Simulation summary

With r2SCANh, we obtain for BaSrTi2O6 (BST50) (Cm, No. 8) a calculated min. direct gap of 3.73 eV and a crystallographic density Dx of 5.60 g/cm3. In the lab, BaSrTi2O6 (alloy, Pm-3m) shows a smallest direct gap of 3.96 eV (film, optical transmittance). With phonons alone in PBEsol, at 300 K, with spin-orbit coupling, we obtain for PbSc2Te (P-6m2, No. 187) an electron-phonon resistivity at room temperature (SOC included) of 76.71 μΩ-cm and an electron mean free path λ at room temperature (with SOC) of 4.7 nm.